Within r2SCAN+rVV10, NaBa2CeSe4 [P2/m] is found to have a m_e* along [101] of 0.40 mₑ, an electron effective mass along b of 0.45 mₑ and a m_e* along [10−1] of 3.1 mₑ.
Within r²SCAN, Rb2BaOsO4 [I-4] is found to have an electron effective mass in the ab plane of 1.1 mₑ and an electron effective mass along c of 1.6 mₑ.
beta-indium monoselenide [P6_3/mmc] was studied in r2SCAN+rVV10, where its electron effective mass in the ab plane equals 0.15 mₑ and its electron effective mass along c equals 0.097 mₑ. Measurements on InSe (gamma polytype, rhombohedral, R3m) find an electron mass of 0.138 m_e (in the basal plane, cyclotron mass measurement). Measurements on InSe (γ, R3m) find an electron mass of 0.081 m_e (along c, cyclotron resonance).
Within r2SCAN+rVV10, Tl3Re2OBr10 [I4/mmm] is found to have an electron effective mass in the ab plane of 5.6 mₑ and an electron effective mass along c of 3.6 mₑ.